compound, space group, experiment, method, result
defect chalcopyrite cadmium gallium sulfide, #82, volume = 22.37 Å³/atom (diffraction), BEEF-vdW, volume per atom 23.9 Å³/atom
epsilon-SnCu3, #63, SnCu3 (phase not stated): formation enthalpy = -0.0781 eV/atom, r2SCAN+D4, ΔHf 0.02 eV per atom